Calculated properties

Pd₂CuAl [P6̄m2], at 4 GPa / r2SCAN+rVV10 / density of states within about 0.2 eV of the Fermi level: 0.462 states/eV per atom
NbW₂Mo [P2/m], +1% biaxial strain parallel to (001) / DFT-PBE / density of states within about 0.2 eV of the Fermi level: 0.431 states/eV per atom / mean Fermi velocity: 7.437 10⁵ m/s / energy relative to the unstrained cell: 4.232 meV/atom / mean in-plane stress, positive in tension: 4.060 GPa
antifluorite Mg₂Pb, +1.5% [001] uniaxial strain / DFT-PBEsol / density of states within about 0.2 eV of the Fermi level: 0.103 states/eV per atom / energy relative to the unstrained cell: 0.837 meV/atom / uniaxial stress, positive in tension: 0.721 GPa
TaW₂Mo₂C₅ [P3m1], at 6 GPa / DFT-PBEsol / density of states within about 0.2 eV of the Fermi level: 0.284 states/eV per atom
In [Pm-3m] / DFT-PBE / density of states within about 0.2 eV of the Fermi level: 0.567 states/eV per atom / mean Fermi velocity: 12.97 10⁵ m/s
MnAs [Pnma], -1.5% biaxial strain parallel to (001) / DFT (LDA) / density of states within about 0.2 eV of the Fermi level: 0.567 states/eV per atom / spin polarisation near the Fermi level: -51.60 % / largest spin moment on one atom: 1.546 μB; vs experiment: unstrained MnAs (P63/mmc): ordered moment 2.7 μB (powder, for Mn, 293 K, form factor extrapolated to H = 0, neutron diffraction)
WReO₆ [P4/mmm], at 5 GPa / vdW-DF-cx / density of states within about 0.2 eV of the Fermi level: 0.153 states/eV per atom
GeSi₂C₂Sn [Imm2], at 9 GPa / DFT-PBEsol / density of states within about 0.2 eV of the Fermi level: 0.224 states/eV per atom
HfC [Fm3̄m], using the HfN cell parameters / DFT-PBEsol / density of states within about 0.2 eV of the Fermi level: 0.140 states/eV per atom
VHfS₂Se₂, atomically thin sheet / WC / density of states within about 0.2 eV of the Fermi level: 0.438 states/eV per atom / spin polarisation near the Fermi level: 75.24 % / largest spin moment on one atom: 1.059 μB
Pt₂SSe₃ [Cm], +1.6% biaxial strain parallel to (100) / DFT (LDA) / density of states within about 0.2 eV of the Fermi level: 0.213 states/eV per atom / energy relative to the unstrained cell: 5.222 meV/atom / mean in-plane stress, positive in tension: 2.796 GPa
TiNiSi₄ [R3̄m], +1% strain along [112̄0], no Poisson relaxation / DFT-PBEsol / density of states within about 0.2 eV of the Fermi level: 0.348 states/eV per atom / energy relative to the unstrained cell: 1.040 meV/atom / uniaxial stress, positive in tension: 2.243 GPa
YZn₅ [P6/mmm], using the YNi₅ cell parameters / LDA (VWN) / density of states within about 0.2 eV of the Fermi level: 0.292 states/eV per atom
B20 NiSi [P2₁3], +3% strain along [110], no Poisson relaxation / AM05 / density of states within about 0.2 eV of the Fermi level: 0.338 states/eV per atom / energy relative to the unstrained cell: 8.370 meV/atom / uniaxial stress, positive in tension: 7.601 GPa
TiSi [Cmmm], -1.6% biaxial strain parallel to (010) / DFT-r2SCAN / density of states within about 0.2 eV of the Fermi level: 0.545 states/eV per atom / energy relative to the unstrained cell: 5.529 meV/atom / mean in-plane stress, positive in tension: -3.374 GPa
GeAs2S2Te2 [I-4m2], on the lattice of GeSb2S2Te2 / DFT-PBEsol / density of states within about 0.2 eV of the Fermi level: 0.380 states/eV per atom
ZrTiNbN₃ [Imm2], -1.5% [100] uniaxial strain / DFT-PBE / density of states within about 0.2 eV of the Fermi level: 0.409 states/eV per atom / energy relative to the unstrained cell: 2.994 meV/atom / uniaxial stress, positive in tension: -5.827 GPa
RuCoNiSi6 [I4mm], at 4.5 GPa / optB86b-vdW / density of states within about 0.2 eV of the Fermi level: 0.354 states/eV per atom
hcp Li [P6₃/mmc] / DFT-r2SCAN (remark: doubtful) / density of states within about 0.2 eV of the Fermi level: 0.446 states/eV per atom / mean Fermi velocity: 8.315 10⁵ m/s
VBiAl₂O₆ [R3], using the ScBiAl₂O₆ cell parameters / DFT (LDA) / density of states within about 0.2 eV of the Fermi level: 0.507 states/eV per atom / spin polarisation near the Fermi level: 100 % / largest spin moment on one atom: 2.066 μB
VMoN₂ [P6₃/mmc], using the MnMoN₂ cell parameters / AM05 / density of states within about 0.2 eV of the Fermi level: 0.423 states/eV per atom
Pb [I4₁/amd] / rSCAN / density of states within about 0.2 eV of the Fermi level: 0.564 states/eV per atom / mean Fermi velocity: 12.56 10⁵ m/s
WC-type NbN [P-6m2], at 12 GPa / DFT-PBEsol / density of states within about 0.2 eV of the Fermi level: 0.119 states/eV per atom / Drude plasma energy (mean over directions): 1.828 eV / Drude plasma energy (along c): 1.558 eV / resistivity times mean free path, ρλ (mean over directions): 50.74 10⁻¹⁶ Ω m² / resistivity times mean free path, ρλ (in the basal plane): 45.52 10⁻¹⁶ Ω m² / resistivity times mean free path, ρλ (along c): 65.86 10⁻¹⁶ Ω m²; vs experiment: NbN (Fm-3m): plasma energy 10.6 eV (film, ellipsometry)
HfCoNiSi₂ [I4̄m2], -1.5% biaxial strain parallel to (100) / DFT-PBEsol / density of states within about 0.2 eV of the Fermi level: 0.694 states/eV per atom / spin polarisation near the Fermi level: 2.80 % / largest spin moment on one atom: 0.276 μB / energy relative to the unstrained cell: 6.122 meV/atom / mean in-plane stress, positive in tension: -5.064 GPa
KLaRu₂O₆ [P4/mmm] / WC / density of states within about 0.2 eV of the Fermi level: 0.677 states/eV per atom / spin polarisation near the Fermi level: 7.66 %
TaVN [P4/nmm] / DFT-PBEsol / density of states within about 0.2 eV of the Fermi level: 0.412 states/eV per atom / shear modulus (Hill average): 165.5 GPa / Young's modulus (Hill average): 419.8 GPa / elastic constant C11: 536.1 GPa / elastic constant C12: 229.8 GPa / elastic constant C13: 174.4 GPa
TiTaCN [R3m] / DFT-r2SCAN / density of states within about 0.2 eV of the Fermi level: 0.329 states/eV per atom / mean Fermi velocity: 6.702 10⁵ m/s
Fe₃Co₃Pb₂C₂ [Pmmm], +1.5% biaxial strain parallel to (100) / optB86b-vdW / density of states within about 0.2 eV of the Fermi level: 1.011 states/eV per atom / spin polarisation near the Fermi level: -14.56 % / largest spin moment on one atom: 1.574 μB
ZrPt₂Se₆ [P3̄m1], using the TiPt₂Se₆ cell parameters / DFT (LDA) / density of states within about 0.2 eV of the Fermi level: 0.169 states/eV per atom
Na₆CS [Pmmm], at 3 GPa / DFT (LDA) / density of states within about 0.2 eV of the Fermi level: 0.295 states/eV per atom
RhNiCu [P3m1], using the CoNiCu cell parameters / DFT-PBE / density of states within about 0.2 eV of the Fermi level: 1.124 states/eV per atom / mean Fermi velocity: 3.057 10⁵ m/s / spin polarisation near the Fermi level: -21.34 % / largest spin moment on one atom: 0.593 μB
SnSSe, atomically thin sheet, using the WSSe cell parameters / DFT-r2SCAN / density of states within about 0.2 eV of the Fermi level: 0.599 states/eV per atom